| crystal | symmetry | case | experiment | method | remark | calculated E_gap [eV] |
|---|---|---|---|---|---|---|
| TaMoCo2 | Cmmm | +3.6% shear strain between [001] and [100] | - | GGA-PBE | - | 0.00 |
| TiNbPb2O6 | P4mm | - | - | GGA-PBEsol | - | 0.00 |
| ordered Zr0.5Ti0.5S2 | R-3m | - | - | optB88-vdW | - | 0.00 |
| V2Ti3N5 | Immm | uniaxially strained by -1% along [100] | - | r2SCAN meta-GGA | - | 0.00 |
| AsNbO4 | Pna2_1 | uniaxially strained by +2.4% along [001], zero transverse strain | - | HSE06@PBE | - | 4.45 |
| ordered Li0.5Na0.5Cl0.5Br0.5 | R3m | under biaxial strain of +3% in the (0001) plane | - | PBE0@PBE | - | 6.39 |
| SnSiO4 | Cmmm | - | - | B3LYP | - | 4.60 |
| zinc metastannate | R-3 | at the lattice parameters of ZnGeO3 | unstrained ZnSnO3 (R-3): band gap 3.7 eV (powder, optical absorption) | PBEsol+D3(BJ) | - | 2.05 |
| Ru3NbO8 | Cmmm | - | - | WC | - | 0.00 |
| Mg2Zn3O5 | Imm2 | -2.25% biaxial strain in the (001) plane | Zn0.6Mg0.4O (alloy, wurtzite, P63mc): optical gap 4.35 eV (film, 298 K, direct-gap plot, excitonic edge, barrier layer, optical transmittance) | HSE06@PBE | - | 3.38 |
| ZrFe6Si6 | P6/mmm | - | - | r2SCAN meta-GGA | not the ground state | 0.00 |
| ScInGa2O6 | Cm | - | - | rSCAN | - | 2.97 |
| cubic TaBiBa2O6 | - | - | TaBiBa2O6 (R-3): band gap 3.2 eV (film, 40 nm, optical absorption) | GGA-PBEsol | - | 2.60 |
| HfZrCN | Cm | +3% (010) biaxial strain, out-of-plane dimension fixed | - | LAK | - | 0.00 |
| tetragonal γ-lithium aluminate | - | - | - | HSEsol | - | 6.37 |
| ordered In0.25Ga0.5Al0.25Sb | Pmm2 | under biaxial strain of -0.8% in the (001) plane | - | GGA-PBEsol | - | 0.17 |
| Li2NiH4 | I4/mmm | - | - | HSE06 hybrid DFT | - | 1.89 |
| GaAlSb2 | P3m1 | - | - | PBE0@PBE | - | 1.40 |
| AuAsF4 | Cmmm | - | - | r2SCAN+D3(BJ) | - | 0.81 |
| WPI | - | two-dimensional (2D) nanosheet, biaxial in-plane strain ε = +1.5% | - | r2SCAN meta-GGA | - | 0.00 |
| Ga3PSb2 | I-4m2 | - | - | WC | doubtful: so small a gap may close between the k-points | 0.08 |
| TaW2N3 | R32 | on the lattice of TaNb2N3 | - | GGA-PBEsol | - | 0.00 |
| α-gallium nitride | - | under biaxial strain of -1.5% in the (0001) plane | unstrained GaN (wurtzite, P63mc): band gap 3.3 eV | GW (G0W0@PBE) | - | 3.23 |
| GeSiO4 | P63 | at 9 GPa | - | PBE0@PBE | - | 7.18 |
| vacancy-ordered double perovskite Cs2PbCl6 | Fm-3m | +2.25% uniaxial strain along [111] | - | HSE06@PBE | - | 2.56 |
| HfCu2Al | P4mm | - | - | DFT-LDA | - | 0.00 |
| rutile titanium dioxide | - | - | band gap 3.0 eV (rutile, bulk) | HSE06 hybrid DFT | - | 3.46 |
| Fe2CO | R-3m | alternating spin-up and spin-down (11-20) planes | - | GGA-PBEsol | - | 0.00 |
| Nb3Mn3YGe6 | P6mm | under biaxial strain of -1.6% in the (0001) plane | - | optB86b-vdW | - | 0.00 |
| sodium germanate | Cmc2_1 | - | - | HSE06@PBE | - | 4.92 |
| PtZrS2Se2 | P-3m1 | - | - | DFT-LDA | doubtful: the gap is so narrow that the bands may be crossed or inverted | 0.10 |
| ordered Ga0.5Al0.5N | Pm | under biaxial strain of +0.75% in the (100) plane | - | GGA-PBE | - | 1.73 |